Calculated properties

DFT (r2SCAN) gives a neutral Hf-site vacancy (VHf) in tetragonal HfZrAuAg [P4mm] (supercell size: 32 atoms) a mean outward shift of the defect site's first shell of neighbours of -0.063 Å and a largest shift of a host atom of 0.195 Å.

DFT (r2SCAN) predicts that rhombohedral LaYP$_{2}$ [R$\bar{3}$m] has a density of states within about 0.2 eV of the Fermi level of 0.056 states/eV per atom.

HISS predicts that the (111) surface of Ca6Mg2O [Fm-3m] (17.5 Å film) (remark: doubtful: it includes the strain energy of another functional's geometry) has a surface energy of 0.63 J/m².

DFT (LDA) predicts that tetragonal VMoO$_{5}$ [P4/n] has a density of states within about 0.4 eV of the Fermi level of 0.317 states/eV per atom and a largest spin moment on one atom of 0.000 μB. Experimentally, it has an ordered moment of 0.41 μB (for V, 2 K, neutron powder diffraction).

EV93 gives a Zn atom occupying a Sn lattice site (ZnSn) in tetragonal Sr$_{2}$SnO$_{4}$ [P4$_{2}$/ncm] (1 of 4 replaced) (remark: doubtful: the moment doesn't fit the electron count, so bands are partly filled on this k-mesh) a net spin moment of the cell of 1.784 μB and a largest spin moment on one atom of 0.301 μB.

PBEsol+D3(BJ) predicts that the (010) surface of Ag2SnTe3 [Fdd2] (20.3 Å film) has an ionization energy of 4.77 eV.

hybrid DFT (HSE06) gives a Ga atom occupying a Ge lattice site (GaGe) (site 3 of 3) in orthorhombic Ca$_{5}$Ge$_{3}$O [Fmmm] (1 of 12 replaced) (remark: doubtful: it includes the strain energy of another functional's geometry) a substitution energy of 0.22 eV.

N12 predicts that a neutral Hf-site vacancy (VHf) in rhombohedral Hf$_{2}$RuAl$_{3}$ [R$\bar{3}$m] (24 atoms per supercell, pure elements as reference) has a formation energy of 3.28 eV.

r²SCAN+D3(BJ) gives a Br atom occupying a S lattice site (BrS) in 1T-TiS$_{2}$ [P$\bar{3}$m1] (1 of 18 replaced) a substitution energy of -0.31 eV.

HSEsol predicts that a (1 0 0)-oriented tetragonal ScAgAs$_{2}$ surface [P4/nmm] (t$_{film}$ = 9.6 Å) has a calculated band gap of 0.00 eV.

HSEsol gives a (0 0 1)-oriented tetragonal Mo$_{2}$IrNiGe$_{2}$ surface [P$\bar{4}$m2] (t$_{film}$ = 18.9 Å) (remark: doubtful: it includes the strain energy of another functional's geometry) a surface energy of 1.57 J/m².

DFT (r2SCAN) predicts that a (0 0 1)-oriented orthorhombic antiperovskite Ba$_{3}$GeO surface (t$_{film}$ = 3.7 Å) (remark: doubtful: the gap is so narrow that the bands may be crossed or inverted) has a calculated band gap of 0.13 eV. Measurements on bulk Ba3GeO (orthorhombic inverse perovskite, Pnma) find a band gap of 0.58 eV (ceramic, 300 K, diffuse reflectance).

HISS gives Ca5Au4Ge [P4/mmm] a calculated band gap of 0.00 eV.

vdW-DF3-opt2 predicts that a (1 1 0)-oriented tetragonal Ru$_{4}$Ir$_{4}$Ni surface [I4/mmm] (t$_{film}$ = 11.3 Å) has a work function of 5.54 eV.

hybrid DFT (HSE06) predicts that a (11$\bar{2}$0)-oriented rhombohedral LaFeO$_{3}$ surface [R$\bar{3}$c] (t$_{film}$ = 10.9 Å) (remark: doubtful: it includes the strain energy of another functional's geometry) has a surface energy of 0.81 J/m².

PET-OMat-S (machine-learned potential) gives Cu substituting for Cd in CdSe [Fm-3m] (1 in 16) a substitution energy of 1.19 eV.